Within HSE, monoclinic La3Ru2Zn4 in C2/m, monoclinic is found to have a density of states within about 0.2 eV of the Fermi energy of 0.443 states/eV per atom. Within r²SCAN+SOC, CsCl-type MgLa is found to have a density of states within about 0.2 eV of the Fermi energy of 1.021 states/eV per atom and an average v_F of 3.433 10⁵ m/s. monoclinic K4ThO4 in C2/m, monoclinic was studied in GGA-PBEsol, where its mean atomic volume equals 21 Å3/atom. Within HSE, trigonal Zn3PrBi2 in P-3m1, trigonal is found to have a total magnetic moment per atom of 0.3 μB per atom. rhombohedral Sc2InN in R-3m, rhombohedral was studied in MN15-L, where its density of states within about 0.2 eV of the Fermi energy equals 0.476 states/eV per atom and its average v_F equals 4.943 10⁵ m/s. CaAlCuS3 in Cmcm was studied in HSE, where its theoretical direct gap E_g,dir equals 2.289 eV. rhombohedral Al4BNP4 in R3m, rhombohedral was studied in MACE-MPA-0 (machine-learned potential), where its lowest optical phonon frequency at Γ (imaginary shown as negative) equals 71.45 cm⁻¹. Within GGA-PBEsol, cubic PoCl2 in Fm-3m, cubic is found to have a formation energy per atom of -0.1 eV per atom. tetragonal Nb3P2 in P4/mbm, tetragonal (lattice fixed to that of Nb3B2) was studied in r²SCAN, where its nearest-neighbor distance averaged over all atoms equals 2.385 Å and its d_avg (P site to first-shell neighbours) equals 2.321 Å. monoclinic Zr2NbSnS8 in P2/m, monoclinic was studied in optB88-vdW, where its density of states within about 0.4 eV of the Fermi energy equals 0.287 states/eV per atom. orthorhombic CH4N2O in P2_12_12, orthorhombic (under 1 GPa pressure) was studied in TASK, where its hole effective mass m_h* harmonically averaged over directions equals 3.999 m_e. trigonal ordered ZrS1.2Te0.8 in P3m1, trigonal was studied in r²SCAN+D3(BJ), where its mean atomic volume equals 26 Å3/atom. B-Ta2O5 in C2/c (-1% biaxial strain in the (100) plane) was studied in evGW@r²SCAN, where its theoretical electronic band gap equals 5.2 eV. When unstrained Ta2O5 (Amm2) is measured, the band gap is 4.0 eV (powder, diffuse reflectance). cubic CoAg3 in Pm-3m, cubic was studied in AM05 (remark: doubtful), where its total magnetic moment per atom equals 0.3 μB per atom. Within MACE-MPA-0 (machine-learned potential), trigonal LuScGa2O6 in P-3, trigonal is found to have a formation energy per atom of -2.9 eV per atom. La8W2Te4SeS in C2/m was studied in GGA-PBEsol, where its mean atomic volume equals 30 Å3/atom.